Computed values

crystal  symmetry  method  V/N [Å3/atom]  experiment
WMoSi4  Cmmm  r2SCAN  13.4  -
Be$_{2}$PI  R3m  PET-MAD-S 1.6+D3(BJ) (machine-learned potential)  20.1  -
alpha-quartz-type GaAsO$_{4}$  -  MACE-MPA-0 (machine-learned potential)  15.1  volume 13.61 Å³/atom (173 K, diffraction)
Al$_{6}$P$_{4}$SbAs  Cm  PBE+D3(BJ)  22.1  -